Formula; Space group; Theory; Isotropic shear modulus [GPa]; Isotropic Young's modulus [GPa]; Aggregate Poisson's ratio; Stiffness matrix element C11 [GPa]; Stiffness matrix element C12 [GPa]; Stiffness matrix element C13 [GPa]; expt.
fcc copper; -; rVV10; 49.0; 132; 0.343; 174; 123; 123; shear modulus = 44 GPa (approximate value), Young's modulus = 120 GPa (hard drawn), Poisson's ratio = 0.343 (A1 (fcc)), C11 = 168.4 GPa (cubic, single crystal, 298 K), C12 = 124.9 GPa (single crystal, extrapolated to 0 K)
Cs2W3O9(TeO3); P63; optB88-vdW; 32.3; 81.9; 0.269; 159; 61.0; 31.7; -
delafossite copper(I) chromite; -; r²SCANh; 62.0; 167; 0.344; 253; 83.7; 134; C11 = 242 GPa (experimental value quoted from Aktas et al.)
cobaltosic oxide; No. 227; RPBE; 81.1; 213; 0.311; 276; 142; 142; shear modulus = 83.7 GPa (polycrystal, 295 K, resonant ultrasound spectroscopy), Young's modulus = 219 GPa (polycrystal, 295 K, resonant ultrasound spectroscopy), Poisson's ratio = 0.308 (polycrystal, 295 K, resonant ultrasound spectroscopy)
NaVSi2O6 pyroxene; -; r²SCAN+D3; 75.8; 190; 0.250; 237; 94.3; 56.7; -
L12-ordered CoPt3; -; B3LYP; 66.2; 178; 0.340; 242; 156; 156; C11 = 297 GPa (L12 ordered (Cu3Au type), single crystal, 300 K, inelastic neutron scattering)
PbBi2S4; Pnma; GGA-PBEsol; 26.9; 68.8; 0.278; 72.8; 35.3; 27.0; -
zirconium silicon sulfide; No. 129; HSE; 102; 246; 0.210; 281; 74.7; 80.2; -
CuSe3Br; Pmna; OFR2; 11.2; 28.8; 0.283; 77.0; 11.8; 23.0; -
rhenium tetraboride; No. 194; B3LYP; 229; 552; 0.204; 587; 109; 117; -
chalcopyrite cadmium silicon diphosphide; -; LAK; 44.2; 112; 0.269; 128; 55.5; 63.5; -
wolframite indium orthotantalate; No. 13; r²SCANh; 79.0; 209; 0.323; 284; 163; 163; -